With TASK, we obtain for trigonal Cd2S3SeZn2 [P3m1, no. 156] an electron effective mass of 0.22 m_e.
With PET-OMat-S (machine-learned potential), we obtain for wurtzite indium(III) antimonide (applied [0001]–[11-20] shear of +0.75%) (remark: without LO-TO splitting) a highest optical phonon frequency at Γ of 163 cm-1. As measured, unstrained InSb (F-43m) has a highest zone-centre phonon of 179.5 cm⁻¹ (300 K, THz-TDS and far-FTIR reflectivity).